Computed values

[TASK] tin(II) sulfide (SnS) [Pnma], biaxially strained by -1.6% in the (010) plane: calculated energy band gap = 1.16 eV [experiment: unstrained SnS (alpha-SnS, orthorhombic Pnma): band gap = 1.05 eV]
[MACE-MPA-0 (machine-learned potential)] TiTaNbCo₉ [P4mm], biaxially strained by +0.8% in the (100) plane: cell volume per atom = 12.1 Å³ per atom
[DFT-PBEsol] ordered InP₀.₂₅As₀.₅Sb₀.₂₅ [Pm], biaxially strained by -1.5% in the (001) plane: strain energy Es = 4.755 meV per atom, half-trace of the in-plane stress tensor (compression negative) = -1.745 GPa
[DFT-PBE] Co4Pd [Cmcm], +3% uniaxial strain along [100]: DOS within ~0.2 eV of EF = 0.915 states/eV per atom, spin polarization near the Fermi level = -66.44 %, largest atomic spin magnetic moment = 1.900 Bohr magnetons, strain energy Es = 5.218 meV per atom, σ (uniaxial, tension positive) = 4.313 GPa